First-principles data

When tungsten iron boride (W₃FeB₃) (Cmcm, #63) (gap: HSE06) is calculated with an index that was given by hand (remark: with an index that was given by hand), the mask's difference in best focus between two pitches is 5.3 nm, the thickness for an optical density of 3 at 193 nm is 38 nm, the contrast of the mask's dense lines is 94.5 %, the film's refractive index n at 193 nm is 2.40 and the film's extinction coefficient k at 193 nm is 2.70.

When Si₇As₅ (P2/m, #10) is calculated with HSE06, the calculated band gap is 1.8 eV.

In the lab, IrTe2 (P-3m1) shows a density of 10.3 g/cm³ (X-ray density). When iridium telluride (IrTe₂) (Pnma, #62) is calculated with vdW-DF-cx, the density is 10.36 g/cm³, the energy above competing phases is 16 meV/atom and the states at Fermi level is 0.26 per eV per atom.

When Ag₄Sn intermetallic (R3̄m, #166) is calculated with r2SCAN+rVV10, the volume is 19 Å³ per atom.

We ran r2SCAN+rVV10 on the (110) surface of CaCu2Sn2Te4 (I-4m2) and found that its surface energy is 0.4 J/m².

We ran r2SCAN on Ca₂InO(OH)₃ (R3m, #160) and found that its volume is 13 Å³ per atom.

We ran r2SCAN+rVV10 on ScSbTe₃ (Fddd, #70) and found that its density is 5.56 g/cm³ and its cohesive energy is 3.67 eV/atom.

When ZnInGaAs₂S (Cm, #8) is calculated with r2SCAN, the density is 5.07 g/cm³, the energy above competing phases is 67 meV/atom and the cohesive energy is 3.11 eV/atom.

We ran r2SCAN on lanthanum gold telluride (La₅AuTe₄) (I4/mmm, #139) and found that its energy above competing phases is 30 meV/atom and its states at Fermi level is 0.78 per eV per atom.

When chromium niobium oxide (CrNbO₄) (C2/m, #12) is calculated with PBEsol+U (remark: without LO-TO splitting), the highest zone-center phonon frequency is 884 cm⁻¹.

We ran r2SCAN on RbAuZn (P-3m1) and found that its volume is 31 Å³ per atom.

We ran HSE06 on thallium copper hafnium sulfide (TlCuHfS₃) (Cmcm, #63) and found that its calculated band gap is 1.8 eV.

As measured, LiGaO2 (Pna21) has a band gap of 5.6 eV (powder, optical band gap). We ran HISS on lithium gallium oxide (LiGaO₂) (I4̄2d, #122) and found that its calculated band gap by HISS is 6.05 eV and its calculated excess of the least direct gap over the band gap by HISS is 0.00 eV.

We ran r2SCAN+rVV10 on Cr₂Te₂Se (R3̄m, #166) and found that its formation energy is -0.5 eV per atom.

When Na2Mg2Al(PO4)3 (Ibca) is calculated with r2SCAN, the formation energy is -2.7 eV per atom.

When Na₂PdTeS (Cm, #8) (element: Na) is calculated with GIPAW in r2SCAN-L, on the structure from rev-vdW-DF2, the mean shift of ²³Na is 20.8 ppm and the largest span of ²³Na's shielding is 31.6 ppm.

We ran HSE06 on Li₅HfTa₆O₁₂F₃ (P6̄c2, #188) and found that its calculated band gap is 1.7 eV.

In experiments on CaNb2O6 (Pbcn), the highest zone-centre phonon is 904 cm⁻¹ (powder, FT-Raman at room temperature). When CaNb2O6 (Pnma) is calculated with r2SCAN (remark: without LO-TO splitting), the highest zone-center phonon frequency is 874 cm⁻¹.

When the (112̄0) face of magnesium zinc selenide (MgZn₄Se₅) (P3m1, #156) is calculated with r2SCAN, the surface energy is 0.4 J/m².

We ran r2SCAN+rVV10, from the Fermi surface on BiNF (R3m, #160) and found that its mean plasma frequency is 1.81 eV.

In experiments on AgO (P21/c), the density is 7.4 g/cm³ (pycnometer). We ran r2SCAN on silver oxide (AgO) (P6₂22, #180) and found that its density is 7.93 g/cm³, its cohesive energy is 2.99 eV/atom and its states at Fermi level is 0.459 per eV per atom.

We ran r2SCAN+rVV10 on Nb₃TeIBr₃Cl₃ (Cm, #8) and found that its shear modulus is 14 GPa and its Young's modulus is 36 GPa.

We ran r2SCAN on molybdenum ruthenium aluminum boride (Mo₄RuAl₆B₄) (Immm, #71) and found that its bulk modulus is 214 GPa.

In experiments on MnB4 (monoclinic), the density is 4.45 g/cm³ (theoretical density from lattice). When MnB4 (P63/mmc) is calculated with r2SCAN, the density is 4.55 g/cm³, the energy above competing phases is 103 meV/atom, the cohesive energy is 5.73 eV/atom and the states at Fermi level is 0.16 per eV per atom.